First-principles data

* β-tin telluride (001), d_slab = 9.4 Å: rSCAN calculated band gap 0.26 eV; vs observed: bulk SnTe (rock salt, Fm-3m): band gap = 0.18 eV
* monoclinic GaAlO3 [Cm]: WC calculated band gap 2.80 eV; vs observed: GaAlO3 (alloy, R-3c): band gap = 6.45 eV (film, XPS energy-loss onset)
* HfZrO4 [P21], (100) surface, 5.1 Å film: r2SCAN calculated band gap 3.99 eV
* trigonal SnO2 (tin dioxide) [P3221], (0001) surface plane, d_slab = 10.4 Å: PBE+D3 calculated band gap 1.69 eV; vs observed: bulk SnO2 (phase not stated): band gap = 3.6 eV (macroscopic bulk)